formula; symmetry; theory; remark; result; experiment
KNa2CoO4; I-42m; DFT-HSE06; -; calculated min. direct gap 2.35 eV; -
half-Heusler BiPdGd; -; DFT-HSE06; -; calculated min. direct gap 0.50 eV; band gap = 0.07 eV (polycrystal, thermal activation of resistivity above room temperature)
GaScTeO₆; P3̄1c; DFT-HSE06; -; "calculated min. direct gap 5.32 eV; bandgap calculated with spin–orbit coupling (SOC) 5.27 eV; calculated direct band gap with SOC 5.32 eV"; -
AlCdLa₃S₇; P6₃; DFT-HSE06; -; "calculated min. direct gap 3.43 eV; bandgap calculated with spin–orbit coupling (SOC) 3.33 eV"; -
C₂₀H₁₃Br₂P; P1̄; DFT-HSE06; -; "calculated min. direct gap 3.79 eV; bandgap calculated with spin–orbit coupling (SOC) 3.75 eV"; -
Fe₂K₃O₄; Fdd2; DFT-HSE06; -; calculated min. direct gap 2.36 eV; -
WSc₆O₁₂; R3̄; GW (G0W0@r2SCAN); -; "calculated min. direct gap 5.15 eV; Z factor at the valence band edge 0.75; QP weight at the CBM 0.78; bandgap calculated with spin–orbit coupling (SOC) 4.99 eV; calculated direct band gap with SOC 5.07 eV"; -
Cs2KNaTe2; Ibam; DFT-HSE06; -; "calculated min. direct gap 2.98 eV; bandgap calculated with spin–orbit coupling (SOC) 2.63 eV; calculated direct band gap with SOC 2.74 eV"; -
CsRb2Au3; P4/mmm; DFT-HSE06; -; "calculated min. direct gap 1.74 eV; bandgap calculated with spin–orbit coupling (SOC) 0.55 eV; calculated direct band gap with SOC 1.34 eV"; -
ReCs₂Br₄Cl₂; C2/m; DFT-HSE06; -; calculated min. direct gap 2.92 eV; -
Er₂CuS₂O₁₄Te₂; P1̄; DFT-HSE06; 4f levels left out; "calculated min. direct gap 4.36 eV; bandgap calculated with spin–orbit coupling (SOC) 4.33 eV"; -
scandium(III) selenide; Fddd; GW (G0W0@r2SCAN); -; "calculated min. direct gap 2.03 eV; Z factor at the valence band edge 0.77; QP weight at the CBM 0.74; bandgap calculated with spin–orbit coupling (SOC) 1.88 eV; calculated direct band gap with SOC 1.88 eV"; band gap = 2.13 eV
Hg5CrO6; C2/c; DFT-HSE06; -; "calculated min. direct gap 2.18 eV; bandgap calculated with spin–orbit coupling (SOC) 1.99 eV"; -
Cs2InAlSe4; C2; DFT-HSE06; -; "calculated min. direct gap 3.33 eV; bandgap calculated with spin–orbit coupling (SOC) 3.29 eV"; -
TlNpO4; C2/c; DFT-HSE06; -; "calculated min. direct gap 3.07 eV; bandgap calculated with spin–orbit coupling (SOC) 2.62 eV; calculated direct band gap with SOC 2.72 eV"; -
Al₁₇O₂₁N₃; P1; DFT-HSE06; -; "calculated min. direct gap 5.89 eV; bandgap calculated with spin–orbit coupling (SOC) 5.87 eV"; -
C₆H₉ClN₂O₆S; P2₁; DFT-HSE06; -; "calculated min. direct gap 5.17 eV; bandgap calculated with spin–orbit coupling (SOC) 5.08 eV"; -
AlCs₃Sb₂; Ibam; DFT-HSE06; -; "calculated min. direct gap 1.23 eV; bandgap calculated with spin–orbit coupling (SOC) 1.22 eV; calculated direct band gap with SOC 1.22 eV"; -
BaSrBiAt; R3m; DFT-HSE06; -; "calculated min. direct gap 1.40 eV; bandgap calculated with spin–orbit coupling (SOC) 0.85 eV; calculated direct band gap with SOC 0.85 eV"; -
Ag₂NaPS₄; I4̄2m; DFT-r2SCAN; -; calculated min. direct gap 2.50 eV; -
ScAsS3; Pnma; DFT-HSE06; -; "calculated min. direct gap 1.63 eV; bandgap calculated with spin–orbit coupling (SOC) 1.58 eV"; -
HgTlCl₃; Pnma; DFT-HSE06; -; "calculated min. direct gap 3.45 eV; bandgap calculated with spin–orbit coupling (SOC) 3.42 eV; calculated direct band gap with SOC 3.42 eV"; band gap = 2.74 eV (single crystal, 292 K, optical absorption edge)
Fe₄SrBaO₈; Imm2; DFT-HSE06; -; calculated min. direct gap 4.60 eV; -
AlNiLa₃S₇; P6₃; DFT-r2SCAN; -; calculated min. direct gap 1.76 eV; -